Relaxed structures from a DFT study of Mn on Zr's site in PbZrO3 (Pbam)

They can include metastable forms and reference structures, such as a clean host or a free molecule. Learned potentials proposed many of the starting structures, and made any amorphous part.

A periodic cell (1 Mn, 48 O, 16 Pb and 15 Zr atoms, charge +2, net moment 3 μB), relaxed in DD-RSH-CAM:
80
Lattice="-5.9157 0 8.2202 5.9157 0 8.2202 0 11.8259 0" pbc="T T T"
O 0.171 5.678 2.04
O 0.282 2.992 2.106
Zr -1.206 7.115 2.074
O -0.207 8.914 2.061
O -0.047 11.772 2.264
Pb -1.758 4.075 3.996
O 1.69 4.413 3.985
Pb -1.071 10.156 3.981
O -1.364 1.741 4.107
O -1.661 7.411 4.077
O 1.282 10.095 4.104
Pb 1.862 7.699 4.16
Pb 1.137 1.463 4.406
O 0.006 0.044 5.899
O 2.898 0.064 6.026
O 3.147 3.089 6.1
Zr 1.424 4.533 6.078
Zr -1.389 7.318 6.132
O 2.796 8.787 6.125
O -2.988 0.004 6.199
Zr -1.58 1.392 6.172
Zr 4.379 1.423 6.186
O 0.236 2.809 6.153
O -0.044 5.87 6.205
O -3.194 8.705 6.16
O -0.229 9.009 6.195
Zr -4.397 10.404 6.179
Zr 1.541 10.376 6.193
O -2.768 3.101 6.278
O 2.972 5.898 6.257
O -2.953 5.894 6.49
Pb -1.878 4.341 8.031
Pb -4.079 7.484 7.985
Pb -4.704 1.859 8.107
Pb -1.186 10.046 8.098
O -1.263 1.572 8.23
O 4.674 1.608 8.242
Pb 1.099 1.838 8.233
O 1.652 4.238 8.195
Pb 4.034 4.245 8.195
O -1.679 7.621 8.218
O -4.682 10.23 8.228
O 1.187 10.378 8.208
O 4.331 7.551 8.26
Pb 4.773 9.922 8.309
O -4.291 4.214 8.377
Pb 1.942 7.461 8.434
O 2.998 5.939 10.073
O -3.058 5.78 10.169
O 0.018 5.983 10.217
O -0.197 9.034 10.208
O 2.882 0.039 10.336
Zr 4.342 1.308 10.272
Zr -1.607 1.433 10.268
O 0.203 2.869 10.261
O 3.248 3.118 10.265
O -2.914 3.157 10.322
Mn -4.351 4.411 10.288
Zr 1.389 4.533 10.282
Zr -1.362 7.476 10.28
O -3.172 8.67 10.331
O 2.703 8.778 10.254
Zr -4.34 10.379 10.254
Zr 1.458 10.436 10.254
O -2.966 11.822 10.306
O -0.031 0.093 10.549
Pb 1.042 1.553 12.184
Pb 1.868 7.724 12.207
O -1.336 1.786 12.326
O 1.72 4.395 12.332
O -1.683 7.454 12.321
O 1.284 10.102 12.333
Pb -1.872 4.149 12.359
Pb -1.135 10.285 12.529
O -0.047 11.813 14.118
Zr 1.407 4.506 14.336
O 0.062 5.958 14.444
Zr -1.419 7.301 14.366
O -0.234 9.016 14.424
O 0.214 2.85 14.468

A periodic cell (48 O, 16 Pb and 16 Zr atoms), relaxed in HSE06 with forces of up to 0.11 eV/Å left:
80
Lattice="-5.9157 0 8.2202 5.9157 0 8.2202 0 11.8259 0" pbc="T T T"
O 0.184 2.847 1.815
O -0.195 9.009 1.843
Zr 1.419 4.453 2.054
Zr -1.408 7.363 2.057
O 0.002 5.91 2.192
O 0.009 0.035 2.391
Pb -1.844 4.366 4.035
Pb 1.118 1.424 4.108
O -1.321 1.832 4.111
O 1.646 4.117 4.106
Pb 1.847 7.353 4.117
O -1.623 7.747 4.109
O 1.312 10.039 4.111
Pb -1.113 10.265 4.157
O 0.023 0.036 5.825
O -2.963 5.948 5.831
O 2.962 5.929 5.808
O 2.951 0.004 6.036
O 0.037 5.94 6.041
O -2.943 11.814 6.027
Zr -1.548 1.448 6.154
Zr 4.373 1.44 6.153
Zr 1.413 4.447 6.161
Zr -1.408 7.347 6.156
Zr -4.373 10.371 6.16
Zr 1.551 10.364 6.166
O -0.219 9.039 6.336
O 0.173 2.849 6.414
O -2.773 3.085 6.392
O 3.157 3.102 6.364
O 2.771 8.743 6.392
O -3.137 8.758 6.385
O -1.195 1.192 8.221
O 4.704 1.217 8.222
Pb 1.147 1.542 8.205
Pb -4.766 1.57 8.213
Pb -1.783 4.312 8.207
Pb 4.15 4.315 8.211
O -4.13 4.74 8.221
O 1.792 4.72 8.221
O -1.745 7.143 8.221
O 4.153 7.111 8.219
Pb -4.102 7.476 8.204
Pb 1.81 7.462 8.214
Pb -1.187 10.228 8.212
Pb 4.751 10.236 8.216
O -4.736 10.628 8.218
O 1.171 10.619 8.219
O 0.193 2.83 10.048
O 2.776 8.752 10.046
O -2.757 3.097 10.054
O 3.185 3.127 10.107
O -3.132 8.76 10.056
O -0.209 9.027 10.093
Zr -1.552 1.444 10.277
Zr 4.368 1.433 10.282
Zr 1.408 4.452 10.268
Zr -1.413 7.358 10.283
Zr -4.378 10.36 10.274
Zr 1.547 10.36 10.273
O 2.928 0.022 10.406
O 0.014 5.921 10.403
O -2.962 11.824 10.414
O 0.006 0.021 10.625
O -2.962 5.938 10.628
O 2.948 5.941 10.631
Pb 1.113 1.442 12.298
O -1.324 1.825 12.326
O 1.649 4.121 12.328
Pb -1.843 4.38 12.348
Pb 1.845 7.355 12.334
O -1.623 7.745 12.331
O 1.313 10.036 12.327
Pb -1.111 10.275 12.298
O 0.017 0.034 14.049
O 0.014 5.923 14.253
Zr 1.421 4.452 14.38
Zr -1.405 7.36 14.377
O 0.167 2.859 14.631
O -0.197 9.012 14.598

A periodic cell (48 O, 16 Pb and 16 Zr atoms), relaxed in DD-RSH-CAM:
80
Lattice="-5.9157 0 8.2202 5.9157 0 8.2202 0 11.8259 0" pbc="T T T"
O 0.206 2.811 2.148
Zr 1.389 4.511 2.067
Zr -1.427 7.355 2.059
O -0.052 5.879 2.186
O -0.167 8.955 2.193
O 0.009 11.805 2.292
Pb 1.113 1.633 3.913
Pb -1.842 4.32 3.853
Pb 1.834 7.582 3.914
Pb -1.08 10.174 3.962
O -1.245 1.603 4.165
O 1.677 4.254 4.153
O -1.721 7.548 4.166
O 1.295 10.186 4.168
Zr -1.528 1.445 6.161
Zr 4.385 1.442 6.162
Zr 1.391 4.481 6.151
O -0.014 5.891 6.216
Zr -1.412 7.316 6.172
Zr -4.355 10.435 6.158
Zr 1.575 10.421 6.166
O 2.98 11.822 6.237
O 0.198 2.812 6.29
O -2.793 3.05 6.316
O 3.145 3.065 6.301
O -3.008 5.93 6.338
O 2.779 8.741 6.299
O -3.142 8.762 6.298
O -0.192 8.968 6.274
O -2.914 11.804 6.264
O 2.959 5.866 6.391
O -0.029 11.76 6.359
Pb 4.104 4.393 7.919
Pb -1.127 10.258 7.926
Pb -4.093 7.579 8.007
Pb 4.825 10.257 7.98
Pb -4.798 1.721 8.109
Pb 1.159 1.753 8.102
Pb -1.868 4.227 8.091
Pb 1.827 7.61 8.06
O 4.665 1.518 8.275
O -1.253 1.612 8.28
O -4.248 4.28 8.283
O 1.64 4.252 8.265
O -1.703 7.48 8.263
O 4.199 7.469 8.284
O -4.635 10.229 8.27
O 1.29 10.177 8.261
Zr -1.533 1.419 10.282
Zr 4.362 1.409 10.272
Zr 1.404 4.51 10.264
Zr -1.417 7.343 10.263
Zr -4.366 10.407 10.27
Zr 1.553 10.397 10.261
O 0.232 2.789 10.351
O 3.122 3.028 10.439
O -2.738 3.09 10.352
O -0.053 5.861 10.362
O 2.753 8.72 10.369
O -3.132 8.757 10.404
O -0.166 8.948 10.426
O -2.946 11.824 10.402
O 2.948 11.819 10.365
O -2.987 5.91 10.491
O 2.964 5.858 10.507
O -0.023 11.771 10.508
Pb 1.164 1.708 12.143
Pb -1.841 4.304 12.115
Pb -1.112 10.235 12.077
Pb 1.824 7.643 12.203
O -1.252 1.66 12.374
O 1.629 4.237 12.38
O -1.705 7.487 12.389
O 1.315 10.152 12.379
Zr 1.411 4.498 14.38
Zr -1.42 7.355 14.383
O -0.065 5.859 14.52
O -0.15 8.934 14.547
O -0.023 11.771 14.543
O 0.175 2.837 14.557
